PBEsol run on tetragonal Ba2Zn2AsSbF2 (P4mm), -0.5% uniaxial deformation along [100] finished: volume = 21.9 Å³ per atom
mBEEF run on trigonal Al3P2Sb (P3m1), -0.8% uniaxial deformation along [11-20] finished: volume = 23.0 Å³ per atom
MACE-MPA-0 (machine-learned potential) run on monoclinic CsCuSe (P2_1/m) finished: volume = 37.6 Å³ per atom
PBEsol run on orthorhombic InNbO4 (indium niobate) (P2_12_12) finished: volume = 12.1 Å³ per atom [measured: InNbO4 (P2/c): volume = 11.96 Å³/atom (diffraction)]
SOGGA run on hexagonal Zn3SeTe2 (P6_3mc) finished: volume = 25.8 Å³ per atom
r²SCAN+D3(BJ)-ATM run on rhombohedral YSnN2 (R-3m) finished: volume = 14.5 Å³ per atom
GFN1-xTB (tight binding) run on h-boron nitride finished: volume = 9.3 Å³ per atom [measured: volume = 9.04 Å³/atom (diffraction)]
HSE12s run on tetragonal Mn3AuN (P-4m2) finished: volume = 14.6 Å³ per atom
r²SCAN+SOC run on orthorhombic SnGe2Pb2 (Imm2) finished: volume = 32.5 Å³ per atom
optPBE-vdW run on rhombohedral KAuICl (R3m) (remark: doubtful: it relaxed to a cell whose proportions differ from the given one's by over 8%) finished: volume = 44.4 Å³ per atom
r2SCAN run on trigonal ordered Sc0.25In0.25Ga0.5N (P3m1), under 3 GPa finished: volume = 13.0 Å³ per atom
HSE06 run on cubic LiRh2Mg (Fm-3m) finished: volume = 13.6 Å³ per atom
PBEsol run on tetragonal ZrPd5Ga (P4/mmm) finished: volume = 15.8 Å³ per atom
PET-OMat-S (machine-learned potential) run on CsCd4P3 (P4/mmm) finished: volume = 27.0 Å³ per atom
PET-OMAD-S (machine-learned potential) run on orthorhombic ordered In0.25Al0.75N (Amm2) finished: volume = 11.7 Å³ per atom
LDA run on rhombohedral Ga6NP4As (R3) finished: volume = 18.4 Å³ per atom